Computed values

Formula & Space group & Case & Functional & Remark & Result & measured \\
\hline
monoclinic Co$_{3}$Ni$_{3}$Ge$_{2}$Si$_{2}$ & No. 8 & - & PET-OMat-S (machine-learned potential) & - & average volume per atom 12.5 Å³/atom & - \\
KRb3I4 & Cmmm & - & r²SCAN & - & effective mass of electrons 0.35 m_e & - \\
cubic CaY$_{2}$O$_{4}$ & No. 227 & - & TPSS & doubtful: it includes the strain energy of another functional's geometry & heat of formation -3.45 eV atom⁻¹ & - \\
rock-salt HgTe & Fm-3m & at 3 GPa & WC & - & average volume per atom 26.0 Å³/atom & HgTe (F-43m) at ambient pressure: volume 33.50 Å³/atom (diffraction) \\
triclinic KAuSe$_{2}$O$_{8}$ & No. 2 & - & HLE16 & doubtful & harmonic average of the effective mass of holes over crystal directions 6.149 m_e & - \\
orthorhombic Mn$_{3}$Fe$_{2}$Ni$_{2}$ & No. 44 & at p = 20 GPa & HSE06 & - & calculated E$_{gap}$ 0.00 eV & - \\
rhombohedral MgB$_{2}$GeO$_{6}$ & No. 148 & - & r2SCAN+rVV10 & - & lowest photon energy hν with α ≥ 10 μm⁻¹ 6.632 eV; optical reflectance for 589 nm light 7.808 %; real refractive index (589 nm) 1.776; 589 nm extinction coefficient 0.000; real refractive index (193 nm) 2.097; 193 nm extinction coefficient 0.100 & - \\
monoclinic La$_{4}$SnPTe$_{2}$ & No. 10 & - & r²SCAN & - & average DOS within approximately ±0.2 eV of the Fermi level 0.345 states/eV per atom; Voigt–Reuss–Hill shear modulus 33.05 GPa; E$_{Hill}$ 83.20 GPa; Hill-averaged Poisson ratio 0.259; longitudinal wave velocity of the polycrystalline aggregate 4.115 km/s; polycrystalline transverse sound velocity 2.347 km/s & - \\
monoclinic C$_{9}$H$_{3}$F$_{2}$NO$_{2}$S & No. 15 & - & r2SCAN+D4 & doubtful & harmonic average of the effective mass of holes over crystal directions 4.589 m_e & - \\
rhombohedral Cd$_{6}$HgTe$_{7}$ & No. 160 & - & PBEsol & - & calculated direct gap E$_{g}$,dir 0.245 eV & - \\
rhombohedral Zn$_{3}$InAlSe$_{6}$ & No. 146 & - & PBEsol & - & average volume per atom 24.2 Å³/atom & - \\
brannerite-type ZnV$_{2}$O$_{6}$ & - & +2% axial strain in the [001] direction & HSE12 & - & calculated direct gap E$_{g}$,dir 4.237 eV & unstrained ZnV2O6 (C2/m): smallest direct gap 2.6 eV (powder, diffuse reflectance) \\
MoSeTe & - & nanosheet & r²SCAN & doubtful & conduction band minimum below the vacuum level 3.61 eV & - \\
tetragonal VRuCoAl & No. 99 & lattice parameters set to VRuCoGa values & AM05 & - & magnetic moment per atom 0.23 Bohr magnetons per atom & - \\
Sc5Ag4Cd & P4/mmm & - & MACE-MPA-0 (machine-learned potential) & - & bulk elastic modulus 70 GPa & - \\
trigonal NaAgCdSeS & No. 156 & -1.5% axial strain in the [1$\bar{1}$00] direction & r²SCAN & - & average volume per atom 22.8 Å³/atom & - \\